Relaxed structures from a DFT study of Sr on Cd's site in CdTe (F-43m)

They can include metastable forms and reference structures, such as a clean host or a free molecule. Learned potentials proposed many of the starting structures, and made any amorphous part.

A periodic cell (Cd26SrTe27), relaxed in HSE06:
54
Lattice="9.7754 0 -9.7754 0 9.7754 -9.7754 9.7754 9.7754 0" pbc="T T T"
Te 14.659 14.651 -17.906
Te 11.535 11.552 -17.788
Te 17.74 17.748 -17.735
Cd 13.066 9.788 -16.257
Cd 9.791 6.487 -16.232
Te 11.41 8.15 -14.656
Te 8.142 11.404 -14.657
Te 14.666 11.421 -14.662
Te 11.421 14.644 -14.675
Te 17.908 14.651 -14.657
Te 14.661 17.908 -14.663
Cd 6.519 6.523 -13.032
Cd 9.774 9.783 -13.029
Cd 13.031 13.034 -13.028
Te 17.775 11.563 -11.552
Te 11.594 17.749 -11.585
Te 11.405 4.897 -11.409
Te 8.14 8.143 -11.407
Te 14.661 8.144 -11.405
Te 4.891 11.41 -11.399
Te 11.4 11.401 -11.4
Te 8.15 14.664 -11.404
Te 14.663 14.655 -11.419
Cd 6.48 3.305 -9.763
Cd 13.06 3.309 -9.785
Cd 3.314 6.487 -9.753
Cd 9.774 6.528 -9.776
Cd 6.518 9.784 -9.774
Cd 13.032 9.781 -9.772
Cd 9.778 13.046 -9.769
Sr 9.763 19.478 -9.788
Te 8.139 4.894 -8.148
Te 4.893 8.149 -8.136
Te 11.405 8.139 -8.146
Te 8.151 11.399 -8.146
Te 14.657 11.405 -8.148
Te 11.404 14.668 -8.142
Cd 6.469 0.029 -6.47
Cd 3.257 3.268 -6.518
Cd 9.752 3.301 -6.487
Cd 6.518 6.524 -6.511
Cd 13.034 6.524 -6.518
Cd 9.778 9.778 -6.515
Cd 6.524 13.035 -6.52
Te 4.888 4.881 -4.887
Te 8.15 8.138 -4.886
Te 11.407 11.402 -4.894
Cd 3.312 0.033 -3.301
Cd 0.022 3.302 -3.293
Cd 6.52 3.267 -3.252
Cd 3.265 6.524 -3.259
Cd 9.778 6.474 -3.306
Cd 6.486 9.772 -3.294
Cd 6.47 6.481 -0.01

A periodic cell (Cd26SrTe27, charge +2), relaxed in DD-RSH-CAM:
54
Lattice="9.7754 0 -9.7754 0 9.7754 -9.7754 9.7754 9.7754 0" pbc="T T T"
Cd 16.197 16.045 -19.206
Te 10.671 11.292 -18.665
Te 14.46 14.409 -17.866
Te 17.85 17.797 -17.755
Cd 13.041 16.284 -16.284
Cd 6.516 9.761 -16.196
Te 11.463 14.41 -14.862
Te 14.531 11.456 -14.798
Te 8.137 11.479 -14.67
Te 14.67 17.861 -14.654
Te 11.327 8.139 -14.611
Te 17.915 14.575 -14.569
Cd 10.121 16.046 -13.127
Cd 9.999 3.454 -12.978
Cd 6.542 6.532 -13.009
Cd 13.152 6.68 -12.989
Cd 3.351 9.763 -13.034
Cd 9.74 9.889 -13.023
Cd 13.011 13.032 -12.95
Te 11.57 17.799 -11.473
Te 11.487 5.153 -11.357
Te 8.119 8.227 -11.431
Te 11.406 11.407 -11.355
Te 4.883 11.482 -11.419
Te 14.761 14.573 -11.408
Te 8.196 14.784 -11.354
Te 14.823 8.207 -11.223
Te 18.512 11.749 -10.807
Cd 12.805 3.18 -9.886
Cd 9.794 6.75 -9.754
Cd 6.526 9.891 -9.814
Cd 13.095 16.178 -9.782
Cd 13.079 9.919 -9.674
Cd 9.813 13.098 -9.74
Cd 6.571 3.458 -9.541
Te 4.939 8.142 -8.226
Te 8.199 5.151 -8.056
Te 11.474 8.237 -8.075
Te 8.196 11.408 -8.149
Te 14.757 11.464 -8.06
Te 11.464 14.647 -8.088
Cd 9.676 3.174 -6.747
Cd 9.875 9.92 -6.472
Cd 6.601 13.033 -6.546
Cd 9.77 16.179 -6.457
Cd 3.338 3.305 -6.435
Cd 6.562 6.683 -6.4
Cd 3.391 9.438 -6.383
Te 4.937 5.009 -4.841
Te 11.486 11.465 -4.792
Te 8.328 8.208 -4.726
Cd 6.067 9.48 -3.708
Cd 6.555 3.366 -3.226
Sr 8.512 8.527 -1.262

A periodic cell (Cd26SrTe27), relaxed in DD-RSH-CAM with forces of up to 0.13 eV/Å left:
54
Lattice="9.7754 0 -9.7754 0 9.7754 -9.7754 9.7754 9.7754 0" pbc="T T T"
Te 14.657 14.65 -17.91
Te 11.511 11.526 -17.813
Te 17.757 17.764 -17.752
Cd 13.058 9.788 -16.265
Cd 9.791 6.489 -16.238
Te 11.41 8.15 -14.66
Te 8.143 11.406 -14.658
Te 14.664 11.415 -14.663
Te 11.417 14.644 -14.675
Te 17.912 14.652 -14.657
Te 14.662 17.909 -14.663
Cd 6.52 6.524 -13.03
Cd 13.04 6.528 -13.035
Cd 9.774 9.784 -13.031
Cd 13.03 13.033 -13.027
Te 11.576 17.764 -11.568
Te 17.8 11.538 -11.527
Te 11.407 4.895 -11.41
Te 8.144 8.146 -11.404
Te 14.665 8.146 -11.405
Te 4.891 11.412 -11.401
Te 11.399 11.4 -11.398
Te 8.15 14.667 -11.402
Te 14.664 14.655 -11.415
Cd 6.488 3.298 -9.762
Cd 13.054 3.299 -9.785
Cd 3.309 6.489 -9.754
Cd 9.774 6.526 -9.776
Cd 6.517 9.784 -9.774
Cd 13.034 9.782 -9.773
Cd 9.778 13.047 -9.769
Sr 9.763 19.476 -9.789
Te 8.139 4.894 -8.145
Te 4.89 8.15 -8.137
Te 11.402 8.143 -8.148
Te 8.153 11.397 -8.149
Te 14.658 11.407 -8.147
Te 11.404 14.671 -8.144
Cd 6.474 0.031 -6.474
Cd 3.256 3.27 -6.519
Cd 9.755 3.293 -6.495
Cd 6.517 6.527 -6.51
Cd 13.032 6.525 -6.519
Cd 9.778 9.78 -6.513
Cd 6.525 13.035 -6.52
Te 4.888 4.883 -4.887
Te 8.149 8.141 -4.883
Te 11.407 11.405 -4.891
Cd 3.306 0.033 -3.296
Cd 0.02 3.296 -3.285
Cd 6.522 3.271 -3.251
Cd 9.775 6.479 -3.302
Cd 6.492 9.777 -3.287
Cd 6.474 6.484 -0.009
